Simulation summary

- bromellite (BeO): r2SCAN+D3 (remark: of the electrons alone, at long wavelengths) refractive index 1.72, birefringence 0.0160 [experiment: refractive index = 1.724 (at 589 nm), size of the birefringence = 0.015 (bromellite, at 589 nm)]
- bunsenite (NiO): HSE06+D3 (remark: D3 may have made this false; of the electrons alone, at long wavelengths) refractive index 2.26, birefringence 0.000 [experiment: refractive index = 2.27 (bunsenite, rock-salt, at 671 nm), size of the birefringence = 0.003 (at 590 nm, thin layer, single antiferromagnetic domain below Néel temperature, optic axis [111], approximate)]
- AlAs: LDA (remark: of the electrons alone, at long wavelengths) refractive index 3.07, birefringence 0.000 [experiment: refractive index = 3.1 (at 676.6 nm)]
- thenardite (Na2SO4) (space group Fddd), single point on the r2SCAN geometry: r2SCAN with independent particles and G0W0's gap, at 589 nm refractive index 1.47, birefringence 0.0106 [experiment: refractive index = 1.477 (thenardite, at 589 nm), size of the birefringence = 0.013 (thenardite)]
- Co4Nb2O9 (space group P-3c1), on the r2SCAN+U structure: HSE (remark: on the structure from r²SCAN+U, of the electrons alone, at long wavelengths) refractive index 2.20, birefringence 0.0893
- rhombohedral Bi2Te3: BLYP (remark: it relaxed far from the starting structure; of the electrons alone, at long wavelengths) refractive index 3.45, birefringence 2.48 [experiment: refractive index = 9.2]
- perovskite CoRbF3: revPBE (remark: of the electrons alone, at long wavelengths) refractive index 1.71, birefringence 0.000 [experiment: refractive index = 1.504 (powder, at 589 nm, grain immersion)]
- InI (space group Cmcm): r2SCANh (remark: of the electrons alone, at long wavelengths) refractive index 2.78, birefringence 0.168
- tetragonal CuB2O4 (space group I-42d), geometry: r2SCAN+U: HSE (remark: on the structure from r²SCAN+U, of the electrons alone, at long wavelengths) refractive index 1.77, birefringence 0.0234 [experiment: refractive index = 1.75 (at 589 nm), size of the birefringence = 0.0031 (at 800 nm, 293 K, static birefringence at the 1.55 eV probe energy)]
- α-Mo3Bi2O12: PBE+U (remark: of the electrons alone, at long wavelengths) refractive index 2.28, birefringence 0.163
- holmium orthoferrite (FeHoO3): HSE06+D3 (remark: of the electrons alone, at long wavelengths) refractive index 2.23, birefringence 0.0535 [experiment: size of the birefringence = 0.042 (orthorhombic perovskite, at 633 nm)]
- triclinic MoZnO4 (space group P-1): BLYP (remark: of the electrons alone, at long wavelengths) refractive index 1.88, birefringence 0.0920